Simulation summary

Calculations on Au3In (Pmmn) (+1.5% biaxial strain in the (001) plane) with SOGGA yield a volume of 17.8 Å³ per atom. Experimentally, unstrained Au3In (Pmmn) has a volume of 17.98 Å³/atom (diffraction).
Calculations on Zn2Sn2BiAsSb2 (P1) with DFT-PBEsol yield a volume of 30.1 Å³ per atom.
With GAM, we obtain for Mo2CdC (R3m) a density of states within about 0.2 eV of the Fermi level of 0.772 states/eV per atom and a mean Fermi velocity of 3.280 10⁵ m/s.
With DFT-PBEsol, we obtain for In2Ga2Al3P7 (R3m) a volume of 21.7 Å³ per atom.